formula & space group & case & method & remark & result & measured \\
\hline
CHf$_{3}$N$_{3}$Ti & No. 99 & (110) surface plane, 4.5 Å thick & PBE & doubtful & N(E) within ~0.2 eV of E$_{F}$ 0.441 states/eV per atom & - \\
ZrTa2C3 & I4/mmm & (001) surface, 13.5 Å film & PBEsol & - & electron work function 3.78 eV & - \\
ordered Sn$_{0.5}$Ge$_{0.5}$O$_{2}$ & No. 119 & (100) surface plane, 7.8 Å thick & PBEsol & - & EA 5.24 eV & - \\
Al$_{2}$LaLuO$_{6}$ & No. 121 & - & PBE & - & compression modulus 192 GPa & - \\
β-LiPb & No. 221 & (110) surface plane, 7.6 Å thick & PBEsol & - & calculated band-gap energy 0.00 eV & - \\
BiIn2SbTe6 & - & sheet & HSE06 & - & calculated largest energy gap near the Fermi level 0.392 eV; calculated HOMO-LUMO energy gap ΔE$_{HL}$ 0.392 eV & - \\
CaMgO$_{4}$ & No. 14 & - & PBEsol & - & Voigt–Reuss–Hill shear modulus 42.26 GPa; VRH-averaged elastic modulus E 112.7 GPa; m$_{h}$* (harmonic average over directions) 1.998 m0 & - \\
ZrWC2 & - & (11-20) film, about 9 Å thick (on the ordered crystal's own axes), with V for the outermost W & PBE & - & N(E) within ~0.2 eV of E$_{F}$ 0.356 states/eV per atom; near-E$_{F}$ spin polarization 28.57 %; maximum atom-resolved spin moment 0.730 μ_B & - \\
HfSe$_{4}$Sn & - & 2D slab & PBEsol & - & electron work function 5.80 eV & - \\
MoPt2 & Immm & (001) surface, 16.7 Å film & PBE & - & surface energy γ 2.24 J/m2 & - \\
HfTiS4 & Cmmm & (010) surface, 4.2 Å film & r2SCAN & - & mean nearest-neighbour (NN) spacing 2.430 angstrom; slab thickness between the outermost nuclei 3.461 angstrom; minimum distance between any two atoms 2.372 angstrom & - \\
α-GeSe & - & 2D slab, 4L & LDA & - & cleaving energy 0.46 J/m2 & - \\
AsNiRh & No. 129 & - & PBEsol & - & N(E) within ~0.4 eV of E$_{F}$ 0.257 states/eV per atom & - \\
GeMgO$_{6}$SiZn & No. 146 & - & rigid-ion Morse (force field) & - & compression modulus 199 GPa & - \\
cubic H$_{2}$Lu & - & - & PBEsol & - & lattice parameter along the a axis 4.956 angstrom; volumetric mass density 9.655 g/cm^3; mean nearest-neighbour (NN) spacing 2.146 angstrom; minimum distance between any two atoms 2.146 angstrom & a = 5.033 Å (cubic fluorite-type, powder), density 9.22 g/cm³ (fluorite) \\
Cu$_{3}$Se$_{4}$Ta & No. 215 & - & HSE06 & - & calculated band-gap energy 2.50 eV & band gap 2.35 eV \\